Task: estimate the r2SCAN result for CaLaIr3Rh (space group R-3m, #166).
Answer: density of electronic states g(E) within roughly 0.4 eV on either side of the Fermi level 0.752 states/eV per atom

Q: What does rSCAN give for MoReS2Te2 (space group Imm2, #44) (under biaxial strain of +1.6% in the (001) plane)?
A: The density of electronic states g(E) within roughly 0.4 eV on either side of the Fermi level is 0.422 states/eV per atom.

Task: estimate the HSE06 result for Al2Ga2N2PAs (space group Amm2, #38) (ordered Amm2 structure with 50% unlike-atom pairs).
Answer: density of electronic states g(E) within roughly 0.4 eV on either side of the Fermi level 0.050 states/eV per atom

Task: estimate the LDA result for MnNi2Mg3 (space group P4/mmm, #123) (remark: not the ground state).
Answer: density of electronic states g(E) within roughly 0.4 eV on either side of the Fermi level 0.668 states/eV per atom and largest single-site spin moment (m_max) 3.343 μ_B

Q: What does WC give for Sc2Co3Si (space group P63/mmc, #194)?
A: The density of electronic states g(E) within roughly 0.4 eV on either side of the Fermi level is 0.973 states/eV per atom.

Q: What does PBEsol+U give for GdCo2Ge2 (space group I4/mmm, #139) (+1.5% [001]/[100] shear strain)?
A: The density of electronic states g(E) within roughly 0.4 eV on either side of the Fermi level is 0.703 states/eV per atom and the largest single-site spin moment (m_max) is 6.936 μ_B.

Q: What does MS-B86bl give for In5AlP2As4 (space group P4mm, #99) (+2% uniaxial deformation along [110])?
A: The density of electronic states g(E) within roughly 0.4 eV on either side of the Fermi level is 0.435 states/eV per atom.

Experimentally, VAu4 (I4/m) has an ordered moment of 1 μB (for V, pulsed-field magnetization).
Task: estimate the LDA result for VAu4 (space group C2/m, #12).
Answer: density of electronic states g(E) within roughly 0.4 eV on either side of the Fermi level 0.814 states/eV per atom and largest single-site spin moment (m_max) 1.774 μ_B

Task: estimate the PBEsol result for CoAg6Al (space group P4/mmm, #123) (under biaxial strain of +1.5% in the (001) plane).
Answer: density of electronic states g(E) within roughly 0.4 eV on either side of the Fermi level 0.607 states/eV per atom, largest single-site spin moment (m_max) 1.668 μ_B, E(ε) − E(0) 2.308 meV atom⁻¹ and ⟨σ_∥⟩ (tension positive) 1.490 GPa

Q: What does OFR2 give for PtTeO (space group P4/mmm, #123)?
A: The density of electronic states g(E) within roughly 0.4 eV on either side of the Fermi level is 0.531 states/eV per atom.

Q: What does PBEsol give for CrGeO4 (space group P-421m, #113)?
A: The density of electronic states g(E) within roughly 0.4 eV on either side of the Fermi level is 0.208 states/eV per atom, the spin polarisation in the vicinity of the Fermi level is 99.56 % and the largest single-site spin moment (m_max) is 1.995 μ_B.

Q: What does HISS give for Ti9O17 (space group P-1) (+2% biaxial strain in the (010) plane, other dimensions held)?
A: The density of electronic states g(E) within roughly 0.4 eV on either side of the Fermi level is 0.299 states/eV per atom.